When In2PAs in P-4m2 (+1.2% shear strain between [110] and [001]) is calculated with DFT-HSE06, the calculated band gap is 0.92 eV.
Measurements on ZnTe (F-43m) find a volume of 28.22 Å³/atom (diffraction). We ran PET-OMat-S (machine-learned potential) on ZnTe in No. 63 and found that its volume is 24.2 Å³ per atom.
When Hf2MoTiO8 in P-42m is calculated with DFT-PBE, the largest spin moment on one atom is 1.537 μB.
As measured, Ga4Se3S (alloy, P-6m2) has a highest zone-centre phonon of 324.9 cm⁻¹ (300 K, Raman scattering). We ran PBE+D3(BJ) on Ga4Se3S in No. 156 (remark: without LO-TO splitting) and found that its highest zone-center phonon is 332 cm⁻¹.
We ran DFT-PBEsol on MgLaScO4 in No. 107 and found that its electron effective mass is 0.63 electron masses.
When Li4AgF5 in No. 12 (biaxially strained by -0.75% in the (001) plane) is calculated with DFT-PBEsol, the lattice constant a is 9.488 Å, the lattice constant b is 2.812 Å, the lattice constant c is 8.042 Å, the density is 3.962 g/cm³, the mean distance to the nearest neighbour is 1.987 Å and the shortest distance from Li to its first shell of neighbours is 1.909 Å.
When an atomically thin sheet of GaTe (+6% in-plane biaxial strain) is calculated with SevenNet-l3i5+D3(BJ) (machine-learned potential), the lowest optical phonon at the zone centre (negative if imaginary) is 32.98 cm⁻¹.
When PdNi3Si4 in No. 6 (biaxially strained by +0.75% in the (100) plane) is calculated with GFN1-xTB (tight binding) (remark: doubtful: it relaxed to a cell whose proportions differ from the given one's by over 8%), the volume is 14.5 Å³ per atom.
As measured, InBi (P4/nmm) has a volume of 29.88 Å³/atom (diffraction). When InBi in No. 129 is calculated with DFT (LDA), the volume is 29.2 Å³ per atom.
We ran DFT (LDA) on CdNSe3 in C2/m (on the lattice of ZnNSe3) and found that its calculated band gap is 0.00 eV.
We ran PBE+D3(BJ) on CdSnZn2O4 in No. 44 (P = 7.5 GPa) and found that its longest distance from O to its first shell of neighbours is 2.265 Å and its change in volume is -15.94 %.
When unstrained GaN (cubic, F-43m) is measured, the band gap is 3.3 eV. When zinc blende GaN (biaxially strained by +2.4% in the (001) plane) is calculated with DFT-PBEsol, the calculated smallest direct gap is 1.448 eV.
When Tl3AsS3 in R3m is calculated with DFT-PBE, the electron effective mass is 0.33 electron masses.
We ran DFT-r2SCAN on an atomically thin sheet of MoSSe (+6% in-plane biaxial strain) and found that its energy relative to the unstrained cell is 96.44 meV/atom and its mean in-plane stress, positive in tension is 7.655 N/m.
Experiment gives unstrained SiC (3C, F-43m) a band gap of 2.3 eV (indirect). We ran GW (G₀W₀@PBE) on beta-SiC (biaxially strained by +1.5% in the (110) plane) and found that its calculated band gap is 1.99 eV.
We ran DFT-PBE on Sr2ZrRuO6 in No. 87 (uniaxially strained by +0.5% along [100]) and found that its magnetic moment is 0.20 μB per atom.
When Ce2ZnZrO6 in No. 225 is calculated with LDA+U, the largest spin moment on one atom is 0.973 μB.
When InGa5P6 in No. 156 is calculated with DFT-PBEsol, the formation energy is -0.35 eV per atom.
When Ga3AlAs4 in No. 25 is calculated with CHGNet 0.3.0 (machine-learned potential), the volume is 23.7 Å³ per atom.
We ran rev-vdW-DF2 on ScGe2SbSe5 in No. 156 (biaxially strained by -2.25% in the (0001) plane) and found that its energy relative to the unstrained cell is 8.383 meV/atom and its mean in-plane stress, positive in tension is -2.499 GPa.
We ran DFT-r2SCAN on Sc2InN3 in No. 164 (biaxially strained by +1% in the (10-10) plane) and found that its hole mass (harmonic mean over directions) is 0.438 m_e, its energy relative to the unstrained cell is 3.207 meV/atom and its mean in-plane stress, positive in tension is 4.259 GPa.
When PbGeSSe in No. 26 (biaxially strained by -1.5% in the (010) plane) is calculated with LAK (remark: doubtful: it relaxed to a cell whose proportions differ from the given one's by over 8%), the volume is 27.4 Å³ per atom.
When WCrO6 in P4/n is calculated with DFT-PBE, the density is 4.852 g/cm³, the mean distance to the nearest neighbour is 1.726 Å, the lattice constant a is 4.968 Å, the lattice constant c is 9.203 Å and the mean distance from the Cr site to its 5 nearest neighbours is 1.757 Å.
We ran DFT-PBE on HfMnPt in No. 190 and found that its formation energy is -0.55 eV per atom.